DFT results

PBEsol predicts that ordered TiPtSn₀.₂₅Si₀.₇₅ in P4̄3m has an average volume per atom of 17.3 Å³/atom.

r2SCAN gives ordered CaIn₀.₅Ga₀.₅P in P4mm (under 3 GPa pressure) an average volume per atom of 23.1 Å³/atom.

HSEsol predicts that K3TaSe3S in Cm has an average volume per atom of 31.8 Å³/atom.

LDA gives Si7C in I-42m an average volume per atom of 16.7 Å³/atom.

In the lab, PbSe (Fm-3m) shows a volume of 28.67 Å³/atom (298 K, diffraction). HSEsol gives rock-salt PbSe in Fm-3m an average volume per atom of 28.3 Å³/atom.

LDA predicts that Al₃AgY₄ in I4/mmm has an average volume per atom of 22.3 Å³/atom.

PBEsol predicts that IrTiGe in P6̄m2 (+1.5% axial strain in the [0001] direction) has an average volume per atom of 14.9 Å³/atom.

r2SCAN+rVV10 gives NiRh₂YB in P4/mmm an average volume per atom of 13.8 Å³/atom.

vdW-DF3-opt2 gives GaMoZrHf in P4mm an average volume per atom of 18.2 Å³/atom.

In experiments on TiO2 (P42/mnm), the volume is 10.41 Å³/atom (diffraction). Buckingham (force field) predicts that rutile TiO2 in P42/mnm has an average volume per atom of 10.1 Å³/atom.

In experiments on AlCuS2 (I-42d) at ambient pressure, the volume is 18.38 Å³/atom (diffraction). AM05 predicts that CuAu-ordered AlCuS₂ (under 3 GPa pressure) has an average volume per atom of 17.8 Å³/atom.

PET-OMat-S+D3(BJ) (machine-learned potential) gives HfS2 in R-3m (at 1 GPa) an average volume per atom of 21.4 Å³/atom.